First-principles data

monoclinic Sr$_7$Ir$_4$O$_{15}$ (strontium iridium oxide) (space group P2$_1$) by r²SCAN+SOC => valence spin splitting 21 meV, valence spin splitting coefficient α 0.14 eV Å, conduction spin splitting 3 meV, conduction spin splitting coefficient α 0.08 eV Å
CuBeGaSe3 (space group Cm) by r2SCAN => electron density of states mass 0.17 m_e, effective density of conduction states at 300 K 1.8e+18 per cm³, distance to the next conduction band 1.48 eV, hole mass 0.75 m_e, hole density of states mass 2.4 m_e, effective density of valence states at 300 K 9.5e+19 per cm³
tetragonal Sr-Cu-Au-Sn compound Sr$_2$CuAu$_3$Sn$_4$ (space group P$\bar{4}$m2) by r2SCAN => volume 24 Å³/atom
WFe2 (space group Fd-3m) by r2SCAN => field gradient Vzz (W) 0.00 ×10²¹ V/m², field gradient Vzz (Fe) -3.80 ×10²¹ V/m², field gradient's asymmetry (Fe) 0.00
monoclinic Na$_2$ZnSnO$_4$ (sodium zinc tin oxide) (space group P2/m) by r²SCAN shifted to the HSE06 gap => refractive index at 589 nm (nearly perpendicular to the ab plane) 1.80, refractive index at 589 nm (along b) 1.87, refractive index at 589 nm (at 6° from a) 1.88
tetragonal Sr-Mg-In compound SrMg$_2$In$_2$ (space group I4/mmm) by r2SCAN => bulk modulus 39 GPa
SrAg (space group Pnma) by r2SCAN => mean Bader basin volume (Sr) 23.5 Å³, mean Bader basin volume (Ag) 39.6 Å³
tetragonal AlCu$_2$BSe$_4$ (space group I$\bar{4}$) by r2SCAN => electrons per atom (filled shells, Cu 3d) 9.8, band centre from the valence band top (filled shells, Cu 3d) -1.85 eV, electrons per atom (filled shells, Al 3p) 1.7, electrons per atom (filled shells, B 2p) 2.3, electrons per atom (filled shells, Se 4p) 4.5, band centre from the valence band top (filled shells, Se 4p) -4.08 eV
orthorhombic Nb$_2$Tl$_5$S$_4$Br$_9$ (space group Immm) by r²SCAN+rVV10 => band centre from the valence band top (filled shells, Br 4p) -2.48 eV
orthorhombic BaSc$_2$S$_4$ (barium scandium sulfide) (space group Cmcm) by r2SCAN => elastic constant (C44) 38.3 GPa, elastic constant (C55) 42.6 GPa, elastic constant (C66) 49.5 GPa
tetragonal Heusler FeRh$_2$Sb by r2SCAN => wavelength (dip in reflectance) 740 nm, reflectance (dip in reflectance) 48 %
rhombohedral MgAl$_3$Ge$_3$ (magnesium aluminum germanide) (space group R$\bar{3}$) by r2SCAN => bulk modulus 54 GPa
orthorhombic Ca-Mg-Pd-In compound CaMgPd$_2$In$_4$ (space group Amm2) by r2SCAN => nearest neighbours (Pd–In) 2.75 Å, nearest neighbours (Mg–Pd) 2.82 Å, nearest neighbours (Ca–Pd) 2.86 Å
TlAg2AlF6 (space group R-3) by r2SCAN => nearest neighbours (Al–F) 1.81 Å, nearest neighbours (Ag–F) 2.34 Å, nearest neighbours (Tl–F) 2.71 Å
Pd4Ga3 (space group R-3) by r2SCAN => reflectance (450 nm) 48 %, reflectance (550 nm) 54 %, reflectance (633 nm) 61 %, reflectance (650 nm) 62 %
orthorhombic BiInSn$_2$S$_5$ (bismuth indium tin sulfide) (space group Cmc2$_1$), 119Sn Mössbauer spectrum by r²SCAN+rVV10 => mean isomer shift against CaSnO3 or SnO2 3.64 mm/s
monoclinic MnHCO$_3$ (space group P2$_1$/c) by HSE06 => calculated least direct gap 3.16 eV
MnPdTe3 (space group Pm) by r²SCAN+rVV10 => formation energy -0.3 eV/atom
orthorhombic Ag-Au-Al compound AgAu$_5$Al$_2$ (space group Immm) by r2SCAN => states at the Fermi level per eV per atom of its element (Ag 4d) 0.054, states at the Fermi level per eV per atom of its element (Au 5d) 0.090, states at the Fermi level per eV per atom of its element (Al 3p) 0.41
monoclinic CoLi$_4$SiO$_6$ (space group C2) by r²SCAN+U => effective density of valence states at 300 K 6.8e+19 per cm³, distance to the next valence band of its spin 0.34 eV, distance to the valence top of the other spin 0.13 eV
monoclinic Hf$_2$NbC$_2$ (hafnium niobium carbide) (space group C2/c) by r2SCAN => elastic constant (C11) 409 GPa, elastic constant (C12) 96.5 GPa, elastic constant (C13) 130 GPa, elastic constant (C22) 322 GPa, elastic constant (C23) 99.4 GPa, elastic constant (C33) 400 GPa
orthorhombic CrVO4 (space group Cmcm) by HSE06 => calculated band gap 3.8 eV [experimental value: band gap = 2.62 eV (orthorhombic CrVO4-type (phase III), powder, 300 K, optical absorption)]
tetragonal AgZn$_2$GaS$_4$ (silver zinc gallium sulfide) (space group I$\bar{4}$2m) by r2SCAN => electron density of states mass 0.19 m_e, effective density of conduction states at 300 K 2.1e+18 per cm³, distance to the next conduction band 1.36 eV, hole mass 1.1 m_e, hole density of states mass 1.8 m_e, effective density of valence states at 300 K 6.2e+19 per cm³
rhombohedral Mn$_3$Ti$_3$Se$_8$ (manganese titanium selenide) (space group R$\bar{3}$m) by r2SCAN => nearest neighbours (Mn–Se) 2.48 Å, nearest neighbours (Ti–Se) 2.60 Å